Benchmark for CuC4NH3I (P-1)

Band gap: calculated: r2SCAN+rVV10 0.91 eV; HSE06+D3 2.01 eV; LDA 0.75 eV; r2SCAN+D3(BJ) 0.89 eV; r2SCAN 0.91 eV; HSE06 1.89 eV; rev-vdW-DF2 0.77 eV; mBEEF 1.01 eV | measured: 2.28 eV (optical gap, powder, diffuse reflectance)